{"compound": "AgAlO2", "space_group": "I-42d, #122", "method": "rev-vdW-DF2", "formation energy [eV/atom]": -2.06}
{"compound": "CuAu-ordered In0.5Ga0.5Sb", "method": "DFT-r2SCAN", "volume [Å³/atom]": 32.0}
{"compound": "Sr2Ca2AsBiO", "space_group": "I4mm, #107", "method": "DFT-PBEsol", "volume [Å³/atom]": 26.1}
{"compound": "Pb4SnS4Te", "space_group": "R3m, #160", "method": "rev-vdW-DF2", "calculated band gap [eV]": 0.43}
{"compound": "LaNi2S4", "space_group": "I4_1/a, #88", "method": "vdW-DF", "largest spin moment on one atom [μB]": 0.319}
{"compound": "half-Heusler TiPtGe", "space_group": "F-43m, #216", "system": "-0.75% uniaxial strain parallel to [110]", "method": "DFT (LDA)", "remark": "doubtful", "electron effective mass [m_e]": 0.50}
{"compound": "MgRu2CoC", "space_group": "P4/mmm, #123", "method": "rev-vdW-DF2", "volume [Å³/atom]": 12.3}
{"compound": "ordered Mg0.6Zn0.4S0.2Te0.8", "space_group": "R3m, #160", "method": "HISS", "calculated smallest direct gap [eV]": 2.011, "hole mass (harmonic mean over directions) [m_e]": 0.398}
{"compound": "AgIn2LaBi2", "space_group": "P-3m1, #164", "method": "DFT-r2SCAN", "formation energy [eV/atom]": -0.25}
{"compound": "ordered Hg0.2Cd0.8Te", "space_group": "R3m, #160", "method": "DFT-PBEsol", "calculated band gap [eV]": 0.19, "experimental value": "Hg0.2Cd0.8Te (alloy, F-43m): band gap = 1.05 eV (300 K, optical transmission)"}
{"compound": "SnZrMoSe6", "space_group": "P3m1, #156", "method": "DFT-r2SCAN", "remark": "doubtful: it includes the strain energy of another functional's geometry", "formation energy [eV/atom]": -0.75}
{"compound": "Sc3CoGa3Ge2", "space_group": "P-62m, #189", "method": "DFT (LDA)", "remark": "doubtful: it includes the strain energy of another functional's geometry", "formation energy [eV/atom]": -0.76}
{"compound": "Nb2CSe2", "space_group": "R-3m, #166", "system": "initial structure: R-3m", "method": "PBEsol+DMFT", "largest lasting moment of a d shell in the paramagnet [μB]": 0.000, "largest instantaneous moment of a d shell [μB]": 1.671, "mass enhancement of the quasiparticles": 1.054}
{"compound": "C16H24B2P2", "space_group": "P-1, #2", "system": "pressure: 1 GPa", "method": "r2SCAN+D3(BJ)", "electron effective mass [m_e]": 2.19}
{"compound": "ordered In0.5Ga0.25Al0.25N", "space_group": "Amm2, #38", "method": "DFT-r2SCAN", "volume [Å³/atom]": 13.1}
{"compound": "ordered MgZr0.5Ti0.5O3", "space_group": "R3, #146", "system": "+3% (11-20) biaxial strain, out-of-plane dimension fixed", "method": "HSE06+BSE", "binding energy of the lowest direct exciton [eV]": 1.160, "energy of the lowest bright exciton [eV]": 4.410, "onset of strong absorption (10 per μm) [eV]": 4.355, "reflectance at 589 nm [%]": 14.19, "refractive index at 589 nm": 2.209}
{"compound": "ordered HTa0.5Nb0.5O3", "space_group": "R3, #146", "method": "DFT-r2SCAN", "electron effective mass [m_e]": 0.69}
{"compound": "PbCd5S4Se2", "space_group": "P3m1", "method": "DFT-r2SCAN", "calculated band gap [eV]": 1.12}
{"compound": "Gd2PdAl4Si2", "space_group": "I4/mmm, #139", "method": "DFT-r2SCAN", "remark": "doubtful: it includes the strain energy of another functional's geometry", "formation energy [eV/atom]": -0.66}
{"compound": "Gd2WO6", "space_group": "I-42m, #121", "method": "CHGNet 0.3.0 (machine-learned potential)", "bulk modulus [GPa]": 109}
{"compound": "V2TiSi2C5", "space_group": "P3m1, #156", "method": "MS1", "remark": "doubtful: it includes the strain energy of another functional's geometry", "formation energy [eV/atom]": 0.05}
{"compound": "NbSeBr2", "space_group": "C2, #5", "method": "MACE-MPA-0+D3(BJ) (machine-learned potential)", "remark": "doubtful: it relaxed to a cell whose proportions differ from the given one's by over 8%", "formation energy [eV/atom]": -0.91}
{"compound": "LaAuSi", "space_group": "P63mc", "system": "on the lattice of LaAuGe", "method": "DFT-PBEsol", "remark": "doubtful: the average over energy may be far from the value at the Fermi level itself, and can even change the other way", "density of states within about 0.2 eV of the Fermi level [states/eV per atom]": 0.519}
{"compound": "Ba2Ag3Se2S2", "space_group": "I4/mmm", "method": "vdW-DF-cx", "density of states within about 0.2 eV of the Fermi level [states/eV per atom]": 0.225}